WRuCo6 (P-6m2) | PBE | ΔEf 0.06 eV atom⁻¹
ordered Fe2Al0.5Ga0.5O4 (F-43m) | r²SCAN | ΔEf -1.98 eV atom⁻¹
Ta2NbN3 (P-62c) | PET-OMat-S (machine-learned potential) | ΔEf -1.14 eV atom⁻¹
ε-FeSi (P213) | SevenNet-l3i5 (machine-learned potential) | ΔEf -0.55 eV atom⁻¹ [experimental value: formation enthalpy -19.2 kcal/mol (FeSi type)]
SbB5N6 (P-6m2) | LDA (remark: doubtful: it includes the strain energy of another functional's geometry) | ΔEf 0.38 eV atom⁻¹
SnGe2 (Pnnm) | r²SCAN (remark: doubtful: it includes the strain energy of another functional's geometry) | ΔEf 0.39 eV atom⁻¹
BaSrIn4Sb4 (P-3m1) | RPBE (remark: doubtful: it includes the strain energy of another functional's geometry) | ΔEf -0.54 eV atom⁻¹
Mo3ReS8 (Imm2) | vdW-DF2 (remark: doubtful: it includes the strain energy of another functional's geometry) | ΔEf -0.74 eV atom⁻¹
Nb2CPb (P63/mmc) | LAK (remark: doubtful: it includes the strain energy of another functional's geometry) | ΔEf -0.28 eV atom⁻¹
rock-salt ZnO, started as C2/c | PBE | ΔEf -1.27 eV atom⁻¹ [experimental value: ZnO (P63mc): formation enthalpy -83.17 kcal/mol (powder, 298 K, inactive, BET 0.5 m2/g)]
GaN (P63/mmc) | r2SCAN+D3(BJ) | ΔEf -0.13 eV atom⁻¹ [experimental value: GaN (P63mc): formation enthalpy -37.7 kcal/mol (standard heat of formation extracted from N2 equilibrium pressure curve, equilibrium N2 pressure)]
HfZr2SiO8 (I-4) | r²SCAN (remark: doubtful: it includes the strain energy of another functional's geometry) | ΔEf -3.62 eV atom⁻¹
Cd3Be3SSe5 (P3m1) | LAK (remark: doubtful: it includes the strain energy of another functional's geometry) | ΔEf -0.74 eV atom⁻¹
ordered Sn0.1Si0.9 (R3m) | SCAN (remark: doubtful: it includes the strain energy of another functional's geometry) | ΔEf 0.09 eV atom⁻¹
In6P5As (C222) | WC | ΔEf -0.20 eV atom⁻¹
HgSiO3 (C2/m) | MACE-MPA-0 (machine-learned potential) | ΔEf -1.68 eV atom⁻¹
PdNiSi (P-62m) | PBEsol | ΔEf -0.70 eV atom⁻¹
CuMgSe2 (P-6m2) | PBE+D3(BJ) | ΔEf -0.44 eV atom⁻¹
ordered W0.5Mo0.5HfS2.5Se1.5 (Pm) | MACE-MPA-0 (machine-learned potential) (remark: doubtful: it includes the strain energy of another functional's geometry) | ΔEf -0.98 eV atom⁻¹
IrNiGeSi (Pm) | LDA (remark: doubtful: it includes the strain energy of another functional's geometry) | ΔEf -0.51 eV atom⁻¹
HfNb2CrC4 (R3m) | PET-OMat-S (machine-learned potential) | ΔEf -0.44 eV atom⁻¹
Hf3SnO8 (Immm) | PBEsol | ΔEf -3.05 eV atom⁻¹
ordered GaSb0.5As0.5 (R3m) | PBE | ΔEf -0.24 eV atom⁻¹
ordered Sn0.25Si0.25Ge0.5 (Cm) | revPBE (remark: doubtful: it includes the strain energy of another functional's geometry) | ΔEf 0.09 eV atom⁻¹
CaCuZrO4 (I4mm) | SevenNet-l3i5 (machine-learned potential) | ΔEf -2.37 eV atom⁻¹
Li2InAlTe4 (I-4) | PBE (remark: doubtful: it includes the strain energy of another functional's geometry) | ΔEf -0.67 eV atom⁻¹
ordered Ti0.5Zr0.5O2 (P-4m2) | PBE | ΔEf -3.12 eV atom⁻¹ [experimental value: ZrTiO4 (alloy, Pbcn): formation enthalpy -2024 kJ/mol, or -3.496 eV/atom (298.15 K, oxide-melt solution calorimetry)]
TiVGe2Si2 (F222) | PET-MAD-S 1.6 (machine-learned potential) | ΔEf -0.35 eV atom⁻¹
Lu2NbVO8 (I-4) | PBEsol (remark: doubtful) | ΔEf -3.10 eV atom⁻¹
Co6RuPtC2 (P4/mmm) | PBEsol | ΔEf 0.21 eV atom⁻¹
C3Si3N8 (Pm) | PBEsol (remark: doubtful) | ΔEf -0.13 eV atom⁻¹
TaNb4CN4 (P-6m2) | PET-OMAD-S (machine-learned potential) | ΔEf -1.16 eV atom⁻¹